First-principles data

Q: What does r²SCAN give for tetragonal Mo2NbGe (space group P42/mmc, no. 131)?
A: The volume is 15.6 Å³/atom.

Task: estimate the r2SCAN+rVV10 result for orthorhombic CdHg3As2I2 (space group Pmc21, no. 26).
Answer: mean electron mass 0.16 m_e

Task: estimate the r²SCAN result for CrB-type RuTh.
Answer: share of sunlight that a flat surface absorbs 38 %, plasmonic quality −ε1/ε2 at 633 nm 0.00, reflectance at 633 nm 59 %, transmittance of daylight through a film 10 nm thick 16 %, contrast of the reflectance between polarisations at 633 nm 12 points and ratio of the second-greatest to the greatest of the three principal plasma energies 0.99

Q: What does a calculation of effective masses (r2SCAN on HSE06+D3's structure, without spin-orbit coupling) give for orthorhombic antimony selenide iodide (space group Pnma, no. 62)?
A: The mean hole mass is 0.94 mₑ, the density-of-states mass of the electrons is 0.92 mₑ, the electron mass in the lightest direction is 0.20 mₑ, the electron mass in the heaviest direction is 0.83 mₑ, the electrons' distance to the next band at their edge is 0.19 eV and the density-of-states mass of the holes is 2.98 mₑ.

Q: What does r²SCAN give for tetragonal Pd2LuLi2 (space group I4/mmm, no. 139)?
A: The net moment is 0.00 μB/atom.

Task: estimate the r2SCAN with spin-orbit coupling result for rhombohedral PbLiF3 (space group R3c, no. 161).
Answer: share of the conduction edge's spins on one axis in r2SCAN 75 % and valley splitting of the valence edge in r2SCAN 0.000 meV

Q: What does r²SCAN give for orthorhombic rubidium auride (space group P212121, no. 19)?
A: The volume is 34.3 Å³/atom.
Measurements on RbAu (Pm-3m) find a volume of 34.64 Å³/atom (diffraction).

Q: What does GGA-PBEsol give for trigonal La3NaI4 (space group P-3m1, no. 164)?
A: The energy of formation is -1.15 eV/atom.

Task: estimate the GGA-PBE result for orthorhombic InMg2Li (space group Pmmn, no. 59) (wavelength: 250, thickness: 10).
Answer: chroma C* 1, share of sunlight that a flat surface absorbs 23 %, share of daylight that a film 10 nm thick passes 14 % and width of the hyperbolic range of photon energy 0.00 eV

Q: What does r²SCAN give for tetragonal Cu10KSe2 (space group P4/mmm, no. 123)?
A: The density is 7.06 g/cm³, the energy above competing phases is 38 meV/atom, the cohesive energy is 3.66 eV/atom and the states at Fermi level is 0.27 per eV per atom.

Task: estimate the r²SCAN result for orthorhombic Th2O2NF (space group Pmmn, no. 59).
Answer: volume 15.4 Å³/atom

Q: What does r²SCAN give for monoclinic AgGeTaO5 (space group C2/c, no. 15)?
A: The theoretical band gap is 2.70 eV.

Q: What does HSE06, of the electrons alone, at long wavelengths give for Lu2(BO3)F3 (space group R32)?
A: The refractive index is 1.607 and the birefringence is 0.029.

Task: estimate the r2SCAN+rVV10 result for orthorhombic caesium triiodide (space group Pnma, no. 62).
Answer: volume 46.5 Å³/atom
In experiments on it, the volume is 47.45 Å³/atom (diffraction).

Q: What does r2SCAN, of the electrons alone, at long wavelengths give for BiTaO4 (space group C2/c)?
A: The refractive index is 2.350 and the birefringence is 0.196.

Q: What does r2SCAN+rVV10 give for Pd2Hg (space group I41/amd)?
A: The energy of formation is -0.21 eV/atom.

Task: estimate the r2SCAN+rVV10 with independent particles and G0W0's gap, at 1064 nm result for monoclinic antimony telluride iodide (space group C2/m, no. 12).
Answer: birefringence at 1064 nm, if that lies below the direct gap 0.667 and refractive index at 1064 nm, if that lies below the direct gap 3.53

Q: What does r2SCAN+rVV10 give for ScO(OH) (space group R3m)?
A: The depth of the polar well is 27.7 meV per atom and the barrier to reversing the polarisation is 27.7 meV per atom.

Q: What does r²SCAN give for rhombohedral calcium titanium trioxide (space group R3c, no. 161)?
A: The highest vibration at Γ, without the longitudinal shift is 831 cm⁻¹, the strongest Raman line between 120 and 400 cm⁻¹ is 262 cm⁻¹, the scattering efficiency of the strongest Raman line between 120 and 400 cm⁻¹ is 1356.1 10⁻⁹ per cm and steradian, the scattering efficiency of all the Raman lines between 120 and 400 cm⁻¹, longitudinal ones aside is 4335.6 10⁻⁹ per cm and steradian and the share of the strongest Raman line between 120 and 400 cm⁻¹ in the spectrum's area is 23 %.

Task: estimate the r²SCAN result for fergusonite LaNbO4 (space group C2/c).
Answer: static permittivity 23.7
When LaNbO4 (C2/c) is measured, the static permittivity is 19.3 (microwave dielectric ceramic).

Task: estimate the GGA-PBEsol result for monoclinic PdOsP6 (space group C2/m, no. 12).
Answer: mean linear thermal expansion at 300 K in the full quasi-harmonic approximation by PBEsol 5.2 10⁻⁶/K and share of the other modes' expansion at 300 K that stiffening modes cancel, by PBEsol 0.0 %

Q: What does r²SCAN give for monoclinic vanadium dioxide fluoride (space group Pc, no. 7) (nonmagnetic calculation)?
A: The theoretical band gap is 1.99 eV.

Task: estimate the r2SCAN+rVV10 result for tetragonal AlCuLi2 (space group P42/mmc, no. 131).
Answer: density 3.15 g/cm³, cohesive energy 2.87 eV/atom and states at Fermi level 0.289 per eV per atom

Task: estimate the r²SCAN result for monoclinic V2PtBaO8 (space group C2/m, no. 12) (remark: or more).
Answer: hole mass in the heaviest direction 50 mₑ

Q: What does HSE give for monoclinic ZnCdNa2P2 (space group P21/m, no. 11)?
A: The energy of formation is -0.43 eV/atom.

Task: estimate the r2SCAN+rVV10 with independent particles and G0W0's gap result for Al2TeO6 (space group P-31m).
Answer: electronic permittivity by independent particles 3.35

Q: What does r2SCAN+rVV10 give for tetragonal IrTeCl (space group P42/mmc, no. 131)?
A: The density is 7.71 g/cm³, the energy above competing phases is 90 meV/atom, the cohesive energy is 4.23 eV/atom and the states at Fermi level is 0.13 per eV per atom.

Q: What does GGA-PBEsol give for cubic zirconium monoboride?
A: The rise of pressure for each kelvin at fixed volume and 300 K by PBEsol is 2.88 MPa/K.

Task: estimate the r2SCAN+U+rVV10 result for rhombohedral MnMgBr4 (space group R-3m, no. 166).
Answer: density 4.13 g/cm³ and energy above competing phases 0 meV/atom

Task: estimate the r²SCAN result for orthorhombic Al4Ca3Si4 (space group Immm, no. 71).
Answer: theoretical band gap 0.00 eV

Task: estimate the r2SCAN+rVV10 result for monoclinic vanadyl arsenate (space group C2/m, no. 12).
Answer: density 3.66 g/cm³ and cohesive energy 5.04 eV/atom

Task: estimate the HSE result for orthorhombic CuNaS (space group Pnma, no. 62).
Answer: theoretical least direct gap 2.61 eV